Computed values

PBEsol, harmonic run on tetragonal GaLiH4 [I4_1/a] finished: lowest optical phonon at Γ (negative if imaginary) by PBEsol = 93 cm⁻¹, highest phonon at Γ without the LO shift by PBEsol = 1746 cm⁻¹, lowest phonon among the waves that double the cell (negative if imaginary) by PBEsol = 38 cm⁻¹, most imaginary phonon (negative, or 0 if there is none) by PBEsol = 0 cm⁻¹, top of the phonon spectrum by PBEsol = 1762 cm⁻¹, mean phonon frequency by PBEsol = 722 cm⁻¹
r2SCAN run on cubic AlZnLi2 [F-43m] finished: ratio of the second-greatest to the greatest of the three principal plasma energies = 1
PBEsol run on hexagonal IrSr2SiC6 [P-6m2] finished: density = 5.34 g/cm³, states at Fermi level = 0.33 per eV per atom
HSE06 run on hexagonal Tl2CdPd3 [P6/mmm] finished: energy of formation = -0.36 eV per atom
r2SCAN run on tetragonal NiYbBN [P4/nmm] (remark: the magnetic order is undecided) finished: largest atomic moment = 0.34 μB, magnetisation = 0.00 T, size of the spin polarisation at Fermi level = 0.0 %, lead of parallel spins over the best other order = -4 meV per magnetic atom
r2SCAN+rVV10 run on hexagonal AuCaSb [P6_3/mmc] finished: density = 7.91 g/cm³, energy above competing phases = 10 meV/atom, cohesive energy = 3.84 eV/atom, states at Fermi level = 0.039 per eV per atom
r2SCAN run on tetragonal SnCaP2 [I-42d] finished: net moment = 0.00 μB per atom
r2SCAN run on Ga4GeAs3 [P-43m] finished: net moment = 0.00 μB per atom
r2SCAN run on orthorhombic ZrBa2S4 [Cmce] finished: volume = 28.1 Å³ per atom
r2SCAN run on tetragonal CuCsF4 [I4/mcm] finished: electronic permittivity by r2SCAN = 2.42
HSE06, on the structure from r2SCAN run on tetragonal Re2BaO8 [I-4] finished: electronic permittivity in HSE06 = 2.68
r2SCAN run on orthorhombic Ga2Mg [Pnma] finished: volume = 18.2 Å³ per atom [experiment: Ga2Mg (P63/mmc): volume = 19.01 Å³/atom (diffraction)]
r2SCAN+rVV10 run on Zn4SCl6 [F-43m] finished: volume = 26.6 Å³ per atom
r2SCAN run on monoclinic SrSb2O6 [C2/m] finished: mean electron mass = 0.43 electron masses
PBEsol run on tetragonal Pd2BaP2 [P4/mmm] finished: coherence length without defects = 7742 nm, product of λ and the phonons' mean square energy = 157 meV², London penetration depth without defects = 54 nm, logarithmic mean energy of the phonons that couple = 14.3 meV
r2SCAN run on cubic AlZnAu [F-43m] finished: energy of formation = -0.31 eV per atom
r2SCAN run on orthorhombic AlTiScB2 [Amm2] finished: net moment = 0.00 μB per atom
r2SCAN+rVV10 run on trigonal Sn2SBr2 [P-3m1] finished: net moment = 0.00 μB per atom
perturbation theory (PBEsol) run on SmInSe2 [R-3m], temperature: 300, carriers: holes, doping: 19 finished: electronic permittivity, as AMSET was given it = 10.4
isotropic Eliashberg theory in r2SCAN run on orthorhombic Rh4SrNaB4 [F222] finished: superconducting temperature by isotropic Eliashberg theory = 0.0 K
HSE06 run on monoclinic TiRa2O4 [P2_1/c] finished: volume = 19.0 Å³ per atom
HSE06 run on rhombohedral LuKO2 [R-3m] finished: static permittivity = 13.2
r2SCAN run on monoclinic Ca3Li4Si2N6 [C2/m] finished: hole mass in the heaviest direction = 4.57 mₑ, holes' distance to the next band at their edge = 0.90 eV, electrons' least distance to the next band, among the states near their edge = 1.09 eV, holes' least distance to the next band, among the states near their edge = 0.21 eV, distance from the electrons' edge to the other spin's = 0.00 eV, distance from the holes' edge to the other spin's = 0.00 eV
r2SCAN+rVV10 run on NaAlS2 [C2/c] finished: volume = 21.1 Å³ per atom